Simulation summary

Compound  Space group  System  Theory  Computed VBM–CBM gap [eV]  experimental value
K2 Li14 O14 Zr3  Immm, no. 71  -  r2SCAN  5.2  -
Br1 Ga1 Se1  P3m1, no. 156  -  DD-r2SCANH with spin-orbit coupling  3.1  -
F8 Fe1 V1  P21, no. 4  -  r2SCAN+U  3.1  -
H2 O2 Si1  Im-3, no. 204  -  r2SCAN  7.3  -
H1 Ni1 Rb1 Se2  Cmce, no. 64  -  HSE06  2.0  -
MgSiF6  R-3  -  DD-r2SCANH  15.1  -
As2 Be2 O7  Pm, no. 6  -  r2SCAN+rVV10  2.7  -
Ag2 I6 Pd1  P-31m, no. 162  -  HSE06  0.1  -
C8 Na1  P6/mmm, no. 191  -  r2SCAN+rVV10  0.0  -
Cs1 Fr1 Se2  P63/mmc, no. 194  -  r2SCAN  1.4  -
TlInP2Se6  R-3  -  r2SCAN+rVV10  1.0  -
Mg5 Pt4 Rh1  P4/mmm, no. 123  without spin polarization  r2SCAN  0.0  -
Li2 S3 Sn1  C2/c, no. 15  -  DD-RSH-CAM with spin-orbit coupling  2.8  band gap = 2.38 eV (monoclinic)
potassium heptafluoroprotactinate(V)  C2/c, no. 15  -  HSE06  6.4  -
CsSrTaO4  P4/nmm  -  r2SCAN  2.5  -
Li2 Mg1 Se4 Sn1  Pc, no. 7  -  G0W0 with spin-orbit coupling  3.5  Li2 Mg1 Se4 Sn1 (orthorhombic): band gap = 2.62 eV
Be1 C2 Mg1 Si1  P2/m, no. 10  -  HSEsol  2.4  -
TaRuIrSi  C2/m  -  r2SCAN  0.0  -
Ag1 C4 Cu1 Rb2  P-3m1, no. 164  -  HSE06  3.8  -
Cd1 Na2 Se2  P-3m1, no. 164  -  DD-r2SCANH with spin-orbit coupling  1.9  -
ordered Mg0.5Zn0.5Be2N2  P-3m1, no. 164  -  HSEsol  5.0  -
La1 O6 Sr2 Ta1  P21/c, no. 14  -  HSE06  5.3  -
CaCu2Te2  P-3m1  -  HSE06  1.9  -
Bi1 O6 Ra2 Sc1  Fm-3m, no. 225  -  HSE06  3.1  -
As2 Sc2 Se2 Zr1  R3m, no. 160  -  r2SCAN+rVV10  0.0  -
beryllium sulphate  Pc, no. 7  -  HSE06  8.9  -
K2MgZrS4  P2/m  -  HSE06  2.1  -
Be17 Sc2  R-3m, no. 166  -  PBE  0.0  -
Fe1 Mo1 P1  P-62m, no. 189  -  r2SCAN  0.0  -
YTa3Os2B4  Pmmm  -  PBE  0.0  -
Na6 O10 Ru3  C2, no. 5  -  r2SCAN  0.6  -
monoclinic potassium hexabromotellurate  -  -  HSEsol  2.9  optical gap = 2.17 eV (optical)